crystal  symmetry  system  functional  remark  result  experiment
Rb₂AgTaS₄ (rubidium silver tantalum sulfide)  Fddd  -  r2SCAN+rVV10  -  shear modulus 10 GPa; Young's modulus 25 GPa  -
intermetallic CoCuAl₃  P3m1  spin-orbit: if heavy  r²SCAN  -  phonon-limited resistivity at 300 K along the best direction in r2SCAN, with any correction for spin-orbit coupling 5.78 μΩ cm; ratio of the highest to the lowest resistivity by direction in r2SCAN, with any correction for spin-orbit coupling 1.63; phonon-limited resistivity at 77 K by Ziman's formula in r2SCAN, with any correction for spin-orbit coupling 0.52 μΩ cm; rise of the phonon-limited resistivity with temperature at 300 K 0.414 % per K; Drude lifetime of the electrons at 300 K in r2SCAN, with any correction for spin-orbit coupling 32.9 fs; plasma energy in r2SCAN, with any correction for spin-orbit coupling 4.74 eV  -
Re1 Se1 Te1  F4̄3m  -  derived from AMSET without the carriers' screening of phonons (r2SCAN's bands fitted to HSE06's, with spin-orbit coupling), and from the phonons' Boltzmann equation (r2SCAN+rVV10)  -  peak figure of merit with electrons at 600 K for the lattice scaled from 300 K 0.373  -
Ag1 Al3 As2 Te2  Cm  -  r²SCAN  -  density 4.65 g/cm³; energy above competing phases 84 meV/atom; cohesive energy 3.44 eV/atom  -
As6 Ba2 Cu7 O24  P1̄  temperature: 300, grain: 50, mass of: Ba, mass: 300.0  Boltzmann equation in r2SCAN+U, with Ba's mass set to 300  without scattering by spins  mean lattice thermal conductivity at 300 K by the Boltzmann equation in r2SCAN+U, with one element's mass changed 1.72 W/(m K); lattice thermal conductivity in its best direction at 300 K by the Boltzmann equation in r2SCAN+U, with one element's mass changed 1.97 W/(m K); lattice thermal conductivity in its worst direction at 300 K by the Boltzmann equation in r2SCAN+U, with one element's mass changed 1.46 W/(m K); ratio of the best direction's lattice thermal conductivity to the worst's at 300 K by the Boltzmann equation in r2SCAN+U, with one element's mass changed 1.35; mean lattice thermal conductivity with one isotope of each element at 300 K by the Boltzmann equation in r2SCAN+U, with one element's mass changed 1.73 W/(m K); lattice thermal conductivity along a at 300 K by the Boltzmann equation in r2SCAN+U, with one element's mass changed 1.91 W/(m K)  -
ScInS3  Cmc21  -  ensemble Monte Carlo (on r2SCAN's valleys corrected by HSE06)  -  electron mobility along the field by Monte Carlo 10 cm²/(V s); mean energy of electrons at 100 kV/cm 0.048 eV; mean velocity of electrons over their first 50 nm at 100 kV/cm 0.09 10⁷ cm/s; drift velocity of electrons at 100 kV/cm 0.09 10⁷ cm/s  -
SbO2F  Cc  (110) surface  r²SCAN  -  surface energy 0.87 J/m²  -
As1 Cd1 P1 Si1  Cc  -  r2SCAN+rVV10  -  density 4.59 g/cm³; energy above competing phases 3 meV/atom; cohesive energy 3.42 eV/atom  -
intermetallic TbZrPt₆  Fm3̄m  -  r²SCAN  -  phonon-limited resistivity at 300 K along the best direction in r2SCAN 11.10 μΩ cm; ratio of the highest to the lowest resistivity by direction in r2SCAN 1.00; phonon-limited resistivity at 77 K by Ziman's formula in r2SCAN 2.13 μΩ cm; rise of the phonon-limited resistivity with temperature at 300 K in r2SCAN 0.348 % per K; Drude lifetime of the electrons at 300 K 25.3 fs; plasma energy in r2SCAN 4.17 eV  -
SnS₂ (tin sulfide)  Fd3̄m  -  Boltzmann equation in r2SCAN  -  share of the lattice thermal conductivity that is tunnelling between modes at 300 K by the Boltzmann equation in r2SCAN 4.89 %; ratio of the best direction's lattice thermal conductivity to the worst's at 300 K by the Boltzmann equation in r2SCAN 1.00; lattice thermal conductivity in its worst direction at 300 K by the Boltzmann equation in r2SCAN 6.50 W/(m K); mean width of the phonons, as a share of their frequency, at 300 K by the Boltzmann equation in r2SCAN 1.93 %; mean lattice thermal conductivity in r2SCAN at 300 K 6.5 W/(m K)  SnS2 (P-3m1): thermal conductivity 3.45 W/(m K) (nanostructure, 16 nm, in the basal plane, 295 K, microfabricated thermoelectric measurement platform)
As4 Cd1 Ga4 S1  R3m  -  r2SCAN+rVV10  -  density 5.23 g/cm³; energy above competing phases 7 meV/atom; cohesive energy 3.38 eV/atom  -
Hf₂Ti₂N₃ (hafnium titanium nitride)  C2/m  -  the Boltzmann equation for a metal (on r2SCAN's electron-phonon coupling, with PBEsol's spin-orbit correction)  -  mean free path of electrons at 300 K in r2SCAN, with any correction for spin-orbit coupling 4.7 nm; phonon-limited resistivity at 300 K 35.28 μΩ cm; resistivity at 300 K of a square wire 8 nm wide in r2SCAN, with any correction for spin-orbit coupling 42.1 μΩ cm; Drude lifetime of the electrons at 300 K in r2SCAN, with any correction for spin-orbit coupling 10.2 fs; ratio of the highest to the lowest resistivity by direction in r2SCAN, with any correction for spin-orbit coupling 1.68; phonon-limited resistivity at 300 K along the best direction in r2SCAN, with any correction for spin-orbit coupling 27.99 μΩ cm  -
intermetallic TbPt₂Sn  P6₃/mmc  -  r²SCAN  -  volume 20.2 Å³ per atom  -
Fe₁₃Si₂ (iron silicide)  P1̄  -  r²SCAN  -  bulk modulus 171 GPa  -
Mg1 O5 Te2(0 2 1) surface  Pbcn  -  r²SCAN  -  surface energy 0.50 J/m²  -
γ-Sr₂GeSe₄  -  temperature: 300  GGA-PBEsol  -  lattice thermal conductivity in its best direction at 300 K by the Boltzmann equation in PBEsol 0.59 W/(m K); mean lattice thermal conductivity with one isotope of each element at 300 K by the Boltzmann equation in PBEsol 0.54 W/(m K); share of the heat-carrying phonons' scattering that is by four-phonon collisions at 300 K by the Boltzmann equation in PBEsol 17.3 %; free path beyond which half of the heat is carried at 300 K by the Boltzmann equation in PBEsol 4.8 nm; lattice thermal conductivity along a at 300 K by the Boltzmann equation in PBEsol 0.51 W/(m K); lattice thermal conductivity along b at 300 K by the Boltzmann equation in PBEsol 0.49 W/(m K)  -